Calculated properties

| Crystal | Space group | Case | Functional | Remark | Result | measured |
|---|---|---|---|---|---|---|
| TiNbRu₂ intermetallic | P4/mmm, No. 123 | - | MACE-MPA-0 (machine-learned potential) | - | lowest optical-branch frequency at the BZ center (negative for an imaginary mode) 108.0 cm⁻¹ | - |
| cesium indium iodide CsInI₂ | P-3m1, No. 164 | (10-10)-oriented surface, 17.9 Å thick film | HSE06@PBE | - | electron affinity 2.53 eV | - |
| CdZn3Se4 | Pmm2 | Br substituting for Se (next to 4 Zn), under +1.2% of biaxial strain in the (100) plane ({110} on the underlying cubic axes), 1 in 16 | GGA-PBE | - | calculated largest gap near EF 0.763 eV; calculated E_gap (HOMO-LUMO) 0.000 eV | CdZn3Se4 (alloy, F-43m): band gap = 2.46 eV (film, 15 K, photoluminescence) |
| CuAu-type NaBi | - | (110)-oriented surface, 7.3 Å thick film | GGA-PBE | - | work function 3.79 eV | - |
| Ti₂GeO₆ | C2, No. 5 | - | MACE-MPA-0 (machine-learned potential) | - | atomic volume 18.2 A^3/atom | - |
| HgCd₂SeTe₂ | I-4m2, No. 119 | (100)-oriented surface, 6.9 Å thick film | GGA-PBE | - | ionisation energy 5.17 eV | - |
| aluminum chloride AlCl₃ | C2/m, No. 12 | nanosheet, 2-layer-thick film | HSE06@PBE | - | calculated min. direct gap 6.870 eV | - |
| lithium iridium rhenium oxide Li₂IrReO₆ | R3, No. 146 | neutral Liᵢ, 40-atom supercell | GGA-PBEsol | - | calculated E_gap (HOMO-LUMO) 0.000 eV | - |
| barium cadmium phosphide BaCd₂P₂ | P-3m1, No. 164 | - | PBE0 | - | calculated largest gap near EF 2.164 eV; calculated E_gap (HOMO-LUMO) 2.164 eV | band gap = 1.46 eV (powder, photoluminescence) |
| yttrium manganese germanide YMn₆Ge₆ | P6/mmm, No. 191 | - | GGA-PBE | - | magnetic moment per atom 0.89 μB per atom | - |
| ordered In₀.₇₅Ga₀.₂₅N | Cm, No. 8 | (010)-oriented surface, 3.4 Å thick film | GGA-PBEsol | - | electron affinity 4.22 eV | - |
| MnNiSeTe | P3m1, No. 156 | - | GGA-PBE | doubtful | lattice parameter a 3.895 Å; lattice parameter c 5.738 Å; ρ 7.053 g/cm^3; mean nearest-neighbor separation 2.625 Å; minimum nearest-neighbour distance 2.606 Å | - |
| SnSi2CGe2 | Imm2 | (100) surface, 3.8 Å film | rev-vdW-DF2 | - | electron affinity 4.22 eV | - |
| NbSe2Br2 | P-1 | - | PBE+D3(BJ) | - | atomic volume 25.3 A^3/atom | volume = 26.08 Å³/atom (diffraction) |
| indium telluride InTe | R3m, No. 160 | nanosheet, 1 layer thick | vdW-DF | - | electron band mass 0.16 m0 | - |
| marcasite-type RuP2 | Pnnm | neutral P vacancy, 24-atom cell | r²SCAN | - | calculated largest gap near EF 0.241 eV; calculated E_gap (HOMO-LUMO) 0.000 eV | undoped RuP2 (Pnnm): optical gap = 0.8 eV (300 K, direct) |
| hexagonal Ta₅Si₃ | - | neutral V_Si, 32-atom simulation cell, Ta-rich chemical potentials | BLYP | doubtful: it includes the strain energy of another functional's geometry | formation energy 1.42 eV | - |
| titanium vanadium oxide TiV₃O₈ | P2/m, No. 10 | P_O (site 3 of 4), 6.25% P substitution | GGA-PBE | - | lattice parameter a 4.777 Å; lattice parameter b 2.992 Å; lattice parameter c 9.352 Å; avg. dopant–NN distance (3 neighbors) 1.643 Å; ΔV_atom/V_atom 9.651 % | - |
| FePdPb₄ intermetallic | I422, No. 97 | - | r²SCAN | - | DOS near EF (about ±0.4 eV) 0.629 states/eV per atom; spin polarization P close to the Fermi level -36.07 %; highest spin moment of any atom 3.069 Bohr magnetons | - |
| chalcopyrite CuGaSe2 | I-42d | Te substituting for Se, 1 in 20 | PBE0 | - | calculated largest gap near EF 2.202 eV; calculated E_gap (HOMO-LUMO) 2.202 eV | undoped CuGaSe2 (I-42d): band gap = 1.6 eV |
| PdPtGeSi | Pmn21 | - | GGA-PBE | - | DOS near EF (about ±0.4 eV) 0.270 states/eV per atom | - |
| tin platinum selenide SnPtSe₄ | P2/m, No. 10 | nanosheet, 2-layer-thick film | LDA | - | electron affinity 4.93 eV | - |
| ferroelectric LiNbO₃ | - | (11-20)-oriented surface, 5.1 Å thick film | HSE06@PBE | - | electron affinity 2.01 eV | LiNbO3 (R3c): electron affinity = 1.5 eV |
| ordered In₀.₂₅Al₀.₇₅As | Cm, No. 8 | (010)-oriented surface, 8.2 Å thick film | LDA | - | electron affinity 4.23 eV | - |